{"compound": "tetragonal AcOCl (actinium oxychloride)", "space_group": "P4/nmm, #129", "method": "r2SCAN+rVV10", "atomic volume [A^3/atom]": 21, "measured": "volume = 21.31 Å³/atom (diffraction)"}